Calculated properties

Crystal  Symmetry  Case  experiment  Theory  Remark  Result
orthorhombic germanium monosulfide  -  -  band gap = 1.69 eV (orthorhombic layered alpha-GeS, 0 K, optical absorption)  vdW-DF3-opt2  -  calculated E_gap 1.06 eV
BaCaSi  Pnma  (101) surface  -  PBE  -  γ_surf 0.51 J m⁻²
HgSO4  Pmn21  (010) surface  -  HSE06, with the vacuum from r2SCAN+rVV10  -  E_vac − E_VBM (HSE06) 8.18 eV; hybrid-functional (HSE06) electron affinity at the most stable facet 4.85 eV
Rb6B16N16Te3  P312, #149  -  -  r²SCAN  -  mass density 2.63 g/cm^3; decomposition energy ΔE_d (compound minus competing phases) 37 meV atom⁻¹; cohesive energy per atom 5.86 eV/atom
ThN2H2  Pa-3, #205  (110) surface plane  -  r2SCAN+rVV10  perhaps lowered by a distortion  γ_surf 0.90 J m⁻²
BAs:Be (N_Be = 10^18.63 cm⁻³, T_growth = 900 °C, anion share = 1)  -  -  -  Ours   (r2SCAN)  -  log₁₀(p/cm⁻³) 18.63; acceptor level above the valence band maximum 0.0464 eV; log10 concentration at the solubility limit (at./cm³) 19.52; supersaturation of the dopant -0.408 eV
HgSbO3  P-1, #2  -  -  r²SCAN  -  V/N 15.1 Å³ per atom
aluminum-doped GeO2 with a dopant concentration of 10^15.1 cm⁻³, annealed at 1100 °C after growth at 1100 °C, an anion share of 0.9 and a hydrogen partial pressure of 10^0 bar  -  -  -  HSE (33% exact exchange) with charged-cell correction  hydrogen from H2 or its compound with the anion, whichever gives it the lower chemical potential  acceptor level above the valence band maximum 0.692 eV
GaN: GaN with 1 In, 2 N and 1 Si added, and 2 Ga removed, in charge state +1, structure 27d2c5  -  -  -  Ours   (PBEsol)  -  E − E_start -2.47 eV
Cd recoil in GaP under −2.2% strain  -  -  -  PBEsol Born-Oppenheimer dynamics with relativistic knock-on kinematics  -  minimum electron kinetic energy for displacement (E_min) 310 keV
HgK2Cl2F2  I4/mmm, #139  -  -  rev-vdW-DF2  -  mass density 3.91 g/cm^3; decomposition energy ΔE_d (compound minus competing phases) 19 meV atom⁻¹
dimer configuration F-Si(CH2)-O-Si-H strained by +2%  -  -  -  PBE  -  strain plus steric repulsion energy 0.91 eV per dimer; E_ion 5.37 eV
Cd2Tl2O3  P2_1/c, #14  -  -  r2SCAN+rVV10  -  V/N 17.5 Å³ per atom
PbCaTeO6  P312, #149  -  -  r2SCAN+rVV10  -  V/N 13.8 Å³ per atom
PrFeSi  P4/nmm  -  -  r²SCAN  -  V/N 20.0 Å³ per atom
AlAsO4 (aluminium arsenate)  R32, #155  -  -  r2SCAN+rVV10, averaged at 300 K  -  mean hole effective mass m_h* 23.79 m_0